Computed values

| Compound | Symmetry | System | measured | Method | Calculated band gap [eV] |
|---|---|---|---|---|---|
| S3 Se5 Sn4 | Cm, #8 | (010) biaxial strain, ε = -4.5% | - | r2SCAN | 0.37 |
| V2HfCN2 | I4/mmm | on the lattice of Zr2HfCN2 | - | PBE | 0.00 |
| Sb2AlP2As | Cm | - | - | r²SCAN+D3(BJ) | 0.41 |
| Hf2 S1 Se3 | - | atomically thin sheet, uniaxial strain ε_xx = +0.8%, x ∥ shortest lattice vector | - | PBE0@PBE | 2.01 |
| Hf1 O8 Si1 Sn1 Ti1 | I4̄m2, #119 | at 8 GPa | - | PBEsol | 2.84 |
| Ge3 Si5 | Pmm2, #25 | - | - | GFN1-xTB (tight binding) | 0.22 |
| β-NiZn | Pm3̄m, #221 | [001] axis strained uniaxially by -1.2% | - | PBEsol | 0.00 |
| Br6 Si1 Zn1 | - | atomically thin sheet | - | HSE06@PBE | 3.62 |
| Ga1 In1 N2 | P3m1, #156 | - | In0.5Ga0.5N (alloy, wurtzite, P63mc): band gap = 1.75 eV (film, 295 K, optical absorption) | PBE0@PBE | 1.91 |
| B1 N1 | - | atomically thin sheet, biaxial in-plane strain ε = +0.8% | - | r2SCAN | 5.26 |
| Ge1 Mn1 Na2 S4 | I4̄2m, #121 | (110) biaxial strain, ε = -3.6% | - | LDA | 1.31 |
| Ge1 O4 Si1 | P321, #150 | - | - | PBE0 | 6.64 |
| Mo1 Se4 W1 | Pmmn, #59 | -4.5% [001] uniaxial strain, lateral dimensions fixed | Mo0.5W0.5Se2 (monolayer, P63/mmc): optical gap = 1.65 eV (monolayer, 12 K, photoluminescence) | PBE0 | 2.00 |
| Ga1 In3 Se2 Te2 | F222, #22 | - | - | HSE06 | 0.45 |
| TiO2 | P3121 | - | TiO2 (phase not stated): band gap = 3.0 eV (298 K) | HSEsol | 5.03 |
| Ba1 O4 S1 | Cmcm, #63 | - | - | HSE06@PBE | 7.54 |